PBEsol gives Hf5Bi4 [I4/m, tetragonal] (+1.6% biaxial strain in the (001) plane) an average volume per atom of 25.5 Å³/atom.

r²SCAN+D3(BJ) gives Al3B3N4As2 [Amm2, orthorhombic] an average volume per atom of 13.6 Å³/atom.

r2SCAN gives K2TaAlO6 [P4/mmm] (P4/mmm order with 67% unlike pairs) an average volume per atom of 12.0 Å³/atom.

WC gives CsPtF6 [R-3m, rhombohedral] (-2% uniaxial strain along [1-100]) an average volume per atom of 16.5 Å³/atom.

r²SCAN+D3(BJ) predicts that C2F6Hg2O6S2 [P-1, triclinic] (at 3 GPa) has an average volume per atom of 12.7 Å³/atom. Experiment gives C2F6Hg2O6S2 (P-1) at ambient pressure a volume of 15.53 Å³/atom (diffraction).

rMS-RPBEl gives Ba4AsS3 [Pm-3m] an average volume per atom of 35.0 Å³/atom.

r2SCAN gives Ga6AlSb3As4 [Imm2, orthorhombic] an average volume per atom of 25.3 Å³/atom.

PBEsol predicts that Cs2CeI6 [P-3m1] has an average volume per atom of 44.5 Å³/atom.